Computed values

LuGaAl2O6 [R3], Cd substituting for Ga, 1 in 4 by SevenNet-l3i5 (machine-learned potential) → substitution energy 2.89 eV
indium monosulfide [P6_3/mmc], ultrathin sheet, thickness of 3 layers by HSE06 → calculated smallest direct gap 2.088 eV; vs experimental value: bulk InS (orthorhombic, Pnnm): smallest direct gap 2.58 eV (single crystal, 10 K, optical absorption)
cubic BaSnO3 [Pm-3m], Y substituting for Ba, 1 in 7 by vdW-DF-C09 (remark: doubtful: it includes the strain energy of another functional's geometry) → substitution energy -0.27 eV
Mo2S3Se [Pmn2_1], ultrathin sheet, thickness of 2 layers by PBE+D3(BJ) (remark: doubtful) → ionization energy 5.67 eV
indium monoselenide [R3m], ultrathin sheet, thickness of 2 layers by HSE06@PBE → ionization energy 6.02 eV
ZnPbSSe(11-20) [P3m1], 5.9 Å slab by LDA (remark: doubtful: the cells may differ in a second way, such as a distortion that only some of them made, so their differences needn't come from the stated change) → calculated band gap 1.56 eV
SnCa2Ge [Amm2], indium replacing tin (InSn), 25% In-doped by r2SCAN → lattice constant a 4.217 Å, lattice constant b 4.700 Å, lattice constant c 11.18 Å, mean distance from the doped site to its 2 nearest neighbours 2.759 Å, change in volume per atom 0.356 %
perovskite potassium zinc fluoride by r²SCAN+D3(BJ) (remark: doubtful) → hole mass (harmonic mean over directions) 1.117 m_e
CaF2-type platinum dialuminide, neutral vacant aluminum site (VAl), Al-rich case, periodic cell with 24 atoms by PET-OMat-S (machine-learned potential) → formation energy 2.19 eV
Zr2CN [P4/mmm], oxygen replacing carbon (OC), 1 of 8 replaced by PBEsol (remark: doubtful) → substitution energy -3.67 eV
InZr2C [P6_3/mmc], at a (0001) biaxial strain of -3%, indices referred to the ordered structure's axes by r2SCAN → density of states within about 0.4 eV of the Fermi level 0.334 states/eV per atom
Zn2HgCd2S5(11-20) [R3m], 4.0 Å slab by PET-MAD-S 1.6 (machine-learned potential) → surface energy 0.32 J/m2